First-principles data

hybrid DFT (HSE06) predicts that BaSrZr2O6 in Amm2 has a calculated smallest direct gap of 5.169 eV. revPBE predicts that WN2 in No. 194 has a calculated smallest direct gap of 1.689 eV. HSE06@PBE gives ordered Na0.5Li0.5SbF6 in No. 166 a calculated smallest direct gap of 7.390 eV. DFT (r2SCAN) gives Na6PbWO8 in P2 a calculated smallest direct gap of 2.256 eV. DFT (r2SCAN) predicts that TiSiS4 in No. 3 has a calculated smallest direct gap of 1.266 eV. revTPSS predicts that Al3AsSb2 in No. 156 (-3% biaxial strain in the (10-10) plane, other dimensions held) has a calculated smallest direct gap of 0.604 eV. rev-vdW-DF2+U predicts that Cu2InGaO4 in P-3m1 has a calculated smallest direct gap of 1.435 eV. GW (G0W0@PBE) gives BaO2 in No. 139 (on the lattice of SrO2) a calculated smallest direct gap of 4.208 eV. HSE06@PBE gives ordered W0.75Mo0.25Se2 in No. 25 (+3% uniaxial strain along [010]) a calculated smallest direct gap of 1.520 eV. rSCAN gives CaTaBiO6 in No. 216 (on the lattice of CaTaNbO6) a calculated smallest direct gap of 2.347 eV. PBE0@PBE predicts that a 2D sheet of ordered Sn0.5Ge0.5HfO3 (+1% biaxial strain in its plane) has a calculated smallest direct gap of 5.405 eV. HSE06+D3(BJ)-ATM gives Ba2CaTi3O9 in No. 65 (+3.6% shear strain between [001] and [100]) a calculated smallest direct gap of 3.283 eV. As measured, InF3 (R-3c) at ambient pressure has a band gap of 8.2 eV. DFT (r2SCAN) gives InF3 in No. 167 (at 5 GPa) a calculated smallest direct gap of 5.114 eV. PBE0 gives ZnSn3O4 in No. 99 a calculated smallest direct gap of 2.996 eV. hybrid DFT (HSE06) gives zinc-blende Si0.5Ge0.5 in No. 216 a calculated smallest direct gap of 2.594 eV. HSE06@PBE predicts that Ca6PAsCl6 in No. 123 has a calculated smallest direct gap of 2.932 eV. In experiments on ZnS (P63mc), the band gap is 3.91 eV (2H, 2 K, gap at Gamma). HSE06@PBE predicts that wurtzite ZnS has a calculated smallest direct gap of 3.466 eV. DFT (PBEsol) predicts that PbZnSe2 in P3m1 has a calculated smallest direct gap of 1.324 eV. DFT (LDA) gives a 2D sheet of ordered AlTe0.5Se0.5 a calculated smallest direct gap of 1.835 eV. DFT (LDA) gives ordered ZnGe0.5Si0.5N2 in No. 4 (-0.5% biaxial strain in the (001) plane) a calculated smallest direct gap of 2.940 eV. B3LYP gives Hf3S4Se2 in No. 156 a calculated smallest direct gap of 2.517 eV. hybrid DFT (HSE06) gives 2H-CuAlO2 (-4.5% uniaxial strain along [0001], other dimensions held) a calculated smallest direct gap of 3.949 eV. DFT (LDA) gives ordered Ga0.5Al0.5As in No. 115 (-3% biaxial strain in the (001) plane) a calculated smallest direct gap of 1.093 eV. rev-vdW-DF2 gives gamma-GeTe in Pnma a calculated smallest direct gap of 0.422 eV. DFT (PBE) gives KYS2 in No. 166 (at 3 GPa) a calculated smallest direct gap of 2.925 eV. hybrid DFT (HSE06) predicts that ordered Ga0.75Al0.25P0.875As0.125 in No. 156 has a calculated smallest direct gap of 2.184 eV. HSE06@PBE gives Cs4SeS4 in No. 215 (+1.5% biaxial strain in the (111) plane) a calculated smallest direct gap of 2.047 eV. rSCAN gives Sn3SSeTe in No. 156 a calculated smallest direct gap of 0.294 eV. When Si3N4 (γ, spinel, Fd-3m) at ambient pressure is measured, the band gap is 5.05 eV (direct). hybrid DFT (HSE06) predicts that Si3N4 in No. 176 (at 20 GPa, started as P63/m) has a calculated smallest direct gap of 6.211 eV. Measurements on ZrO2 (monoclinic, P21/c) at ambient pressure find a smallest direct gap of 5.3 eV (electron energy loss spectroscopy). DFT (PBE) predicts that monoclinic ZrO2 in No. 14 (at 4 GPa) has a calculated smallest direct gap of 3.857 eV. In experiments on ZnF2 (P42/mnm) at ambient pressure, the band gap is 7.0 eV. DFT (PBEsol) gives rutile ZnF2 in P42/mnm (at 2.5 GPa) a calculated smallest direct gap of 3.455 eV. HSE06@PBE gives Zn2SnGeO6 in R3 (+1.5% uniaxial strain along [0001]) a calculated smallest direct gap of 3.143 eV.